LuNi2Ge2 [I4/mmm], on the lattice of UNi2Ge2 by HSE06 => density of electronic states g(E) within roughly 0.4 eV on either side of the Fermi level 0.417 states/eV per atom
cubic GaSb [#205] by PBEsol => density of electronic states g(E) within roughly 0.4 eV on either side of the Fermi level 0.204 states/eV per atom
Sc9Al3N2 [P-3m1], +1.5% biaxial strain in the (0001) plane by mBEEF => density of electronic states g(E) within roughly 0.4 eV on either side of the Fermi level 0.796 states/eV per atom
monoclinic Al₈Ti₃Ta [#8] by HSE06 => density of electronic states g(E) within roughly 0.4 eV on either side of the Fermi level 0.292 states/eV per atom
trigonal W₃VS₄Te₄ [#156] by rMS-RPBEl => density of electronic states g(E) within roughly 0.4 eV on either side of the Fermi level 0.402 states/eV per atom, DOS spin polarization near EF 2.48 %
cubic FeCo₂Si [#221] by r2SCAN => density of electronic states g(E) within roughly 0.4 eV on either side of the Fermi level 0.411 states/eV per atom, DOS spin polarization near EF -31.86 %, largest single-site spin moment (m_max) 3.169 Bohr magnetons; vs lab value: FeCo2Si (L2_1 full Heusler, Fm-3m): ordered moment = 2.6 μB (for Fe, 300 K, XMCD at L2)
monoclinic Ni₈As₂P [#12], +1.6% biaxial strain in (001), no Poisson relaxation by SOGGA => density of electronic states g(E) within roughly 0.4 eV on either side of the Fermi level 0.617 states/eV per atom
Pd4Co4Si3Ge [I4mm] by optB88-vdW => density of electronic states g(E) within roughly 0.4 eV on either side of the Fermi level 0.921 states/eV per atom
orthorhombic PtNiGe₄ [#18] by optB88-vdW => density of electronic states g(E) within roughly 0.4 eV on either side of the Fermi level 0.416 states/eV per atom
trigonal In₄Cu₃Ni₅ [#156] by SCAN => density of electronic states g(E) within roughly 0.4 eV on either side of the Fermi level 0.543 states/eV per atom
triclinic Ni₅Au₂Rh₄ [#2], at the lattice parameters of Co₂Rh₄Ni₅ by r2SCAN => density of electronic states g(E) within roughly 0.4 eV on either side of the Fermi level 1.108 states/eV per atom, DOS spin polarization near EF -27.91 %, largest single-site spin moment (m_max) 0.762 Bohr magnetons
trigonal In₆Hf₁₀N [#162] by PBEsol => density of electronic states g(E) within roughly 0.4 eV on either side of the Fermi level 0.749 states/eV per atom